Calculations on CrIr8 (I4/mmm) with r²SCAN with spin–orbit coupling yield a μ_orb of Cr (spins ∥ c) of 0.070 Bohr magnetons and a Cr orbital magnetic moment (spin quantization axis along a) of 0.089 Bohr magnetons.

Calculations on strontium manganate(VI) (SrMnO4) (P2_1/c) with r²SCAN+U yield a manganese site moment of 0.85 Bohr magnetons.

Calculations on Ag2GeO3 (Cmc21) with DFT (r2SCAN) yield a shear modulus G of 22.4 GPa, an E-modulus of 61.3 GPa, a negative ratio of transverse to axial strain of 0.37, a D_calc of 6.52 g cm⁻³, a bulk modulus (K) of 75.5 GPa and a universal anisotropy of 1.3.

With hybrid DFT (HSE06), we obtain for tetragonal SrTiO3 (I4/mcm) a calculated minimum direct energy gap of 3.39 eV and a bandgap calculated with spin–orbit coupling (SOC) of 3.37 eV. Measurements on it find a band gap of 3.26 eV (perovskite, single crystal, 3 K, optical absorption) and a band gap of 3.22 eV (perovskite, single crystal, 8 K, photoluminescence).

With r²SCAN+rVV10, we obtain for BaAg4Sb3 (P4/mmm) an ε′(633 nm) of 8.0 and an ε_2 at 633 nm of 11.

With DFT (r2SCAN), we obtain for quaternary Heusler TiFeCoSn a first-neighbor distance r(Fe–Sn) of 2.63 angstrom, a first-neighbor distance r(Ti–Co) of 2.63 angstrom and a first-neighbor distance r(Ti–Fe) of 2.63 angstrom.

With DFT (r2SCAN), we obtain for Sr2Cu(BO3)2 (C2/m) a stiffness matrix element C44 of 39.7 GPa, a stiffness matrix element C55 of 30.6 GPa, a stiffness matrix element C66 of 11.6 GPa, a stiffness matrix element C15 of 4.1 GPa, a stiffness matrix element C25 of 1.5 GPa and a stiffness matrix element C35 of 5.9 GPa.

Calculations on Bi3AlTe6 (Cmc2_1) with r²SCAN+rVV10 yield a calculated direct band gap with SOC of 0.42 eV.

Calculations on Zn2HfCl8 (C2/m) with hybrid DFT (HSE06) yield a calculated minimum direct energy gap of 4.83 eV, a bandgap calculated with spin–orbit coupling (SOC) of 4.79 eV and a calculated direct band gap with SOC of 4.82 eV.

With r²SCAN+rVV10, we obtain for antimony arsenide (SbAs) (P2_13) a ΔH_f of 0.0 eV per atom.

Calculations on Nb2VSi2 (P4/mbm) with DFT (r2SCAN) yield a lightness (L*) of 77, a redness (a*) of 0.00, a CIE b* of 3 and a chroma C* of 3.

With DFT (r2SCAN), we obtain for V2W3Mo2 (C2/m) a C_abs/V of a small sphere in water (400–700 nm) of 11 μm²/μm³ and a C_abs/V of a small sphere in water (700–1350 nm) of 4.0 μm²/μm³.